Calculations on Cd3Zn3TeS3Se2 [Cm] with r2SCAN yield a volume of 24.9 Å³ per atom.
With PBEsol, we obtain for BaCd2N2 [P-3m1] a volume of 17.5 Å³ per atom.
With PBEsol, we obtain for TaNbN [P21/m] a volume of 13.3 Å³ per atom.
Calculations on ScTiNi2Pd4 [P-4m2] with r2SCAN yield a volume of 14.2 Å³ per atom.
Calculations on MgPd5Al4 [P4/mmm] with PET-MAD-S 1.6 (machine-learned potential) yield a volume of 14.6 Å³ per atom.
With HISS, we obtain for ZrFeP [Pnma] a volume of 13.5 Å³ per atom.
Calculations on Ca2Mg3Ir [P63/mmc] with r2SCAN yield a volume of 23.2 Å³ per atom.
With r2SCAN, we obtain for Y3Sn7 [Cmmm] a volume of 26.1 Å³ per atom.
Calculations on Nb2S5 [C2/c] with r2SCAN yield a volume of 22.8 Å³ per atom.
Calculations on Hf3Rh4Ni [P4/mmm] with r2SCAN yield a volume of 15.8 Å³ per atom.
Calculations on LiScF4 [I41/a] with r2SCAN+rVV10 yield a volume of 10.2 Å³ per atom.
With SevenNet-l3i5 (machine-learned potential), we obtain for Fe7InC2 [Fm-3m] a volume of 11.1 Å³ per atom.
With LDA, we obtain for Sr2BaCa3N2Sb2 [Fmmm] a volume of 24.7 Å³ per atom.
Calculations on NaLiBe2As2 [P-3m1] with PET-OMAD-S+D3(BJ) (machine-learned potential) yield a volume of 15.7 Å³ per atom.
With PET-OMat-S (machine-learned potential), we obtain for Co4CdSi3 [R3] a volume of 12.2 Å³ per atom.
With PBEsol, we obtain for Ca2ZnCu11Ge4 [I4/mmm] a volume of 14.6 Å³ per atom.
With HSE06, we obtain for ZnTiO3 [P-1] a volume of 14.3 Å³ per atom.
Calculations on ScAsS4 [I-4] with r2SCAN yield a volume of 26.2 Å³ per atom.
Calculations on FrK2Au3Bi2 [R-3m] with PET-MAD-S 1.6 (machine-learned potential) yield a volume of 34.3 Å³ per atom.
Calculations on Y2NiPdSi [Cm] with PBEsol yield a volume of 18.4 Å³ per atom.
Calculations on WPd5Pt3 [Imm2] with EAM (force field) yield a volume of 15.1 Å³ per atom.
With HSE06, we obtain for TaMoRuCo2Rh3 [Pm] a volume of 13.2 Å³ per atom.
Calculations on BaAl2Te4 [P4/nbm] with r2SCAN yield a volume of 36.0 Å³ per atom. In experiments on it, the volume is 34.77 Å³/atom (diffraction).
Calculations on Co2ZnSi [Cmmm] with HSE06 yield a volume of 10.8 Å³ per atom.